DFT results

Experiment gives RbI (Fm-3m) a highest zone-centre phonon of 76 cm⁻¹ (film, far-infrared transmission). When B2 RbI (+1% (001) biaxial strain) is calculated with PBEsol (remark: without LO-TO splitting), the highest optical phonon frequency at Γ is 60 cm^-1.

We ran vdW-DF-cx on CdI2-type PtSe₂ (+2% equibiaxial strain in (0001), other strain components zero) (remark: without LO-TO splitting) and found that its highest optical phonon frequency at Γ is 212 cm^-1.